First-principles data

YLuO3 (space group R3c), (11-20) surface, 8.5 Å film / HSE06 / calculated E<sub>gap</sub>: 4.63 eV
Pt3Bi4Te2 (space group P31m), (10-10) surface, 12.2 Å film / HSE06 / calculated E<sub>gap</sub>: 0.00 eV
SrHOBr (space group P63mc), (11-20) surface, 6.2 Å film / HSE06 / calculated E<sub>gap</sub>: 5.35 eV
CrRh<sub>2</sub>Te<sub>4</sub> (space group C2/m), (110) slab, 3.8 Å film / r²SCAN / calculated E<sub>gap</sub>: 0.00 eV
FeZn (space group P4/mmm), (110) slab, 7.1 Å film / HSE06 / calculated E<sub>gap</sub>: 0.00 eV
Mg<sub>4</sub>PtSi<sub>2</sub> (space group R-3m), (11-20) slab, 4.4 Å film / HISS / calculated E<sub>gap</sub>: 0.00 eV
InTaO4 (space group Cmmm), (100) surface, 13.5 Å film / HISS / calculated E<sub>gap</sub>: 2.88 eV
Cd4Pt4SiGe3 (space group Pm) / WC / calculated E<sub>gap</sub>: 0.00 eV
Sr<sub>2</sub>GeS<sub>4</sub> (space group Fddd) / LMBJ / calculated E<sub>gap</sub>: 3.43 eV
Rh<sub>4</sub>Ni (space group I4/m), (110) slab, 12.5 Å film / r²SCAN / calculated E<sub>gap</sub>: 0.00 eV
palladium diselenide (PdSe<sub>2</sub>) (space group Pa-3) / HSE06 / calculated E<sub>gap</sub>: 0.00 eV [experimental value: PdSe2 (layered pentagonal, Pbca): band gap = 0.49 eV (300 K, photoconductor spectral response)]
zirconium disulfide (ZrS<sub>2</sub>) (space group R-3m), atomically thin sheet, 3 layers / HSE06+D3 / calculated E<sub>gap</sub>: 1.85 eV [experimental value: bulk ZrS2 (phase not stated): band gap = 1.7 eV (bulk)]
WIr2Ga (space group P4/mmm) / HSEsol+SOC / calculated E<sub>gap</sub>: 0.00 eV
lutetium oxyselenide (Lu<sub>2</sub>O<sub>2</sub>Se) (space group P-3m1), (11-20) slab, 7.4 Å film / HSE12 / calculated E<sub>gap</sub>: 3.16 eV
Ti2CoNiSi2 (space group Pmc21) / HSE06 / calculated E<sub>gap</sub>: 0.00 eV
PtAg<sub>5</sub> (space group P4/mmm), (110) slab, 8.0 Å film / PBEsol / calculated E<sub>gap</sub>: 0.00 eV